Compound	Symmetry	Case	Functional	Remark	Result	experimental value
Heusler MnCo2Ga	Fm-3m	-	r2SCAN meta-GGA	-	density of states within about 0.2 eV of the Fermi energy 0.647 states/eV per atom; mean Fermi speed 2.353 10⁵ m/s; spin polarisation near the Fermi level 19.84 %; Voigt–Reuss–Hill shear modulus 99.75 GPa; VRH-averaged elastic modulus E 254.0 GPa; elastic constant C11 255.4 GPa	-
Ga4PAs2Sb	Amm2	-	GFN1-xTB (tight binding)	without LO-TO splitting	highest phonon wavenumber at q = 0 (without LO–TO splitting) 284 cm^-1	-
AlGa2As3	Imm2	-	rSCAN	-	hole eff. mass (directional harmonic avg.) 0.168 m₀	-
HgK2O2	I4/mmm	under biaxial strain of -3% in the (110) plane	CHGNet 0.3.0 (machine-learned potential)	-	strain energy 9.479 meV/atom; ⟨σ_∥⟩ (tension positive) -2.329 GPa	-
CuInO2 (copper indium oxide)	Pna2_1	P = 8 GPa	HSE06 hybrid DFT	-	theoretical direct band gap 1.607 eV	-
SnTiZrSe6	-	two-dimensional structure, +1.2% in-plane biaxial strain	DFT (PBEsol)	doubtful: the gap is so narrow that the bands may be inverted	electron effective mass 0.57 m₀	-
ScAlO3 (scandium aluminate)	R3c	-	DFT-LDA	-	hole eff. mass (directional harmonic avg.) 1.092 m₀	-
Ti3ZrSi3Ge	Pm	(001) plane strained biaxially by +2.4%, remaining dimensions unchanged	DFT-LDA	-	density of states within about 0.2 eV of the Fermi energy 0.332 states/eV per atom	-
Ag6SbBi	P-6m2	-	DFT-LDA	doubtful	density of states within about 0.2 eV of the Fermi energy 0.222 states/eV per atom	-
Cs2ReCl6 (cesium hexachlororhenate)	Fm-3m	-	DFT (PBEsol)	-	theoretical bandgap 0.92 eV	-
BaZrO3 (barium zirconate)	I4/m	-	r2SCAN meta-GGA	-	V/N 17.3 Å^3/atom	BaZrO3 (Pm-3m): volume = 14.73 Å³/atom (diffraction)
CdCu	Pm-3m	(001) plane strained biaxially by +1.5%, remaining dimensions unchanged	LAK	-	density of states within about 0.2 eV of the Fermi energy 0.266 states/eV per atom; mean Fermi speed 14.32 10⁵ m/s; strain energy 3.823 meV/atom; ⟨σ_∥⟩ (tension positive) 2.539 GPa	-
TaScGe4	F222	+1.6% strain along [100], no Poisson relaxation	DFT-LDA	-	density of states within about 0.2 eV of the Fermi energy 0.360 states/eV per atom	-
Ru2CuTi	R3m	-	DFT (PBEsol)	-	crystallographic density D_x 9.550 g/cm^3; mean nearest-neighbour (NN) spacing 2.632 angstrom; unit cell dimension a 2.676 angstrom; c 26.38 angstrom; mean distance between the ruthenium site and the 12 closest atoms 2.668 angstrom	-
GeTe (germanium telluride)	P6_3/mmc	-	optB88-vdW	doubtful	density of states within about 0.2 eV of the Fermi energy 0.097 states/eV per atom	-
PtCu2O2	C2/c	-	DFT (PBEsol)	-	density of states within about 0.2 eV of the Fermi energy 0.520 states/eV per atom	-
AlLaSe3	P6_3/mmc	-	DFT (PBEsol)	-	hole eff. mass (directional harmonic avg.) 0.484 m₀	-
Zn6S2Se3Te	P3m1	-	r2SCAN meta-GGA	-	V/N 22.6 Å^3/atom	-
InBTeF4	F-43m	at the lattice parameters of InBSeF4	DFT-LDA	-	theoretical bandgap 0.00 eV	-
rutile niobium dioxide	P4_2/mnm	-	DFT (PBE)	-	heat of formation -2.51 eV atom⁻¹	formation enthalpy = -797 kJ/mol, or -2.75 eV/atom (rutile type)
VGaC2	P3m1	uniaxial strain ε = +1.5% along [0001]	SevenNet-l3i5 (machine-learned potential)	-	V/N 11.8 Å^3/atom	-
Zn4SeSTe2	P2/m	-	r2SCAN meta-GGA	doubtful	electronic density of states at the Fermi level N(E_F) 0.220 states/eV per atom	-
NbZr3N4	I4/mmm	-	DFT (PBE)	-	heat of formation -1.56 eV atom⁻¹	-
Ga3NAs2	I-4m2	on the lattice of Al3NAs2	r2SCAN meta-GGA	-	elastic constant C44 45.86 GPa; Poisson's ratio from the Hill-averaged bulk and shear moduli 0.312; aggregate compressional wave velocity V_P 5.552 km/s; S-wave velocity of the polycrystalline material 2.900 km/s; Debye temperature from elastic constants 370.6 K	-
W3CP2	R32	-	DFT (PBE)	without LO-TO splitting	highest phonon wavenumber at q = 0 (without LO–TO splitting) 479 cm^-1	-
B5AlN6	R3	-	DFT-LDA	-	V/N 6.5 Å^3/atom	-
Al3AuLa	I4mm	P = 1.5 GPa	DFT (PBEsol)	-	lowest ω_opt(Γ) (< 0 if imaginary) 84.29 cm^-1	-
tetragonal dimanganese antimonide	-	-	r2SCAN meta-GGA	-	density of states within about 0.4 eV of the Fermi energy 0.593 states/eV per atom; largest atomic spin magnetic moment 3.801 μ_B	ordered moment = 3.87 μB (single crystal, for Mn, single-crystal neutron diffraction extrapolated to 0 K)
MgSnCdO3	Pmm2	-	DFT (PBEsol)	-	V/N 17.0 Å^3/atom	-
Li2TiO3 (lithium metatitanate)	C2/c	-	DFT-LDA	doubtful	hole eff. mass (directional harmonic avg.) 1.108 m₀	-
Al2Ag2Sr	I4/mmm	-	PET-OMAD-S (machine-learned potential)	without LO-TO splitting	highest phonon wavenumber at q = 0 (without LO–TO splitting) 310 cm^-1	-
Al2Ga4N5Sb	Pm	-	DFT (PBEsol)	-	crystallographic density D_x 5.452 g/cm^3; mean nearest-neighbour (NN) spacing 1.977 angstrom; unit cell dimension a 5.908 angstrom; cell parameter along the b axis 3.236 angstrom; c 8.360 angstrom; conventional unit-cell parameter β 90.57 degrees	-